Simulation summary

tetragonal AgCu2Rh (P4/mmm) was studied in MACE-MPA-0 (machine-learned potential), where its C11 equals 245.8 GPa, its C12 equals 38.94 GPa, its C13 equals 132.3 GPa, its C33 equals 180.4 GPa and its C44 equals 83.52 GPa.
Within GGA-PBEsol, rhombohedral LaAlO3 (R-3c) (at 3 GPa) (remark: doubtful: the differences between the cells may be largely numerical noise or rounding) is found to have a C11 of 271.2 GPa, a C12 of 241.1 GPa and a C44 of 90.75 GPa. In experiments on LaAlO3 (R-3c) at ambient pressure, the C11 is 337 GPa (Brillouin scattering and ultrasound), the C12 is 151 GPa (Brillouin scattering and ultrasound) and the C44 is 121 GPa (Brillouin scattering and ultrasound).